| compound | space group | system | functional | remark | result | measured |
|---|---|---|---|---|---|---|
| Zn2ZrTiO6 | C2/m | - | DFT-PBEsol | doubtful | reciprocal of the direction-averaged inverse hole effective mass 1.952 m_0 | - |
| ordered Si0.5Ge0.5 | Pmma | - | DFT-PBEsol | - | a 3.926 Å; b 3.935 Å; unit-cell edge length c 5.552 Å; ρ_calc 3.900 g/cc; mean nearest-neighbour (NN) spacing 2.388 Å; shortest bond length from Si to its first coordination sphere 2.369 Å | - |
| AlBN2 | P-4m2 | -1% (100) biaxial strain | PBEsol+D3 | - | conduction-band effective mass 0.42 m_0 | - |
| ordered Sn0.5Ge0.5F4 | C2/m | - | DFT (LDA) | - | cell volume per atom 11.6 A^3/atom | - |
| HfSnS4 | Imma | -1.5% biaxial strain in the (010) plane | PBE0@PBE | - | computed energy band gap 1.52 eV | - |
| Tl2CsScF6 | I4/m | external pressure of 4 GPa | DFT-r2SCAN | - | computed minimum vertical band gap 4.372 eV | - |
| Ba3ZnP2S | P4/mmm | external pressure of 1 GPa | PBE+D3(BJ) | without LO-TO splitting | highest phonon wavenumber at q = 0 (without LO–TO splitting) 414 cm⁻¹ | - |
| MgZn2S3 | Pmm2 | - | SevenNet-0 (machine-learned potential) | - | cell volume per atom 21.2 A^3/atom | - |
| InAs | - | -2.4% (001) biaxial strain | GFN1-xTB (tight binding) | - | cell volume per atom 27.7 A^3/atom | unstrained InAs (F-43m): volume 27.79 Å³/atom (diffraction) |
| WNb2CN2 | C2 | - | PET-MAD-S 1.6 (machine-learned potential) | - | shear modulus (VRH average) 196.9 GPa; isotropic Young's modulus in the Voigt–Reuss–Hill (VRH) scheme 475.3 GPa; polycrystalline Poisson's ratio ν (Hill average) 0.207; longitudinal sound velocity v_l (polycrystalline) 7.120 km s⁻¹; polycrystalline shear wave velocity 4.329 km s⁻¹; Debye characteristic temperature from elastic data 644.4 K | - |
| Na4TlVO4 | Pmmn | - | DFT-r2SCAN | - | maximum local spin moment 1.750 μB | - |
| K3TaBi2O9 | P4/mmm | - | DFT-PBEsol | doubtful | N(E) within ~0.4 eV of E_F 0.175 states/eV per atom | - |
| KTlI2 | P-3m1 | - | PBE0 | - | computed minimum vertical band gap 4.446 eV | - |
| elpasolite Cs2NaLaCl6 | - | - | PET-OMAD-S (machine-learned potential) | - | cell volume per atom 32.4 A^3/atom | - |
| CaF2 | Fm-3m | (111)-plane biaxial strain: +1%, cell clamped out of plane | DFT (LDA) | - | wavenumber of the lowest-lying optical phonon at the Brillouin zone centre (negative if imaginary) 260.2 cm⁻¹; one-third of the trace of the high-frequency dielectric tensor 2.356 | unstrained CaF2 (Fm-3m): electronic permittivity 2.04 |
| AgCrSeTe | R3m | - | optB88-vdW | - | computed energy band gap 0.00 eV | - |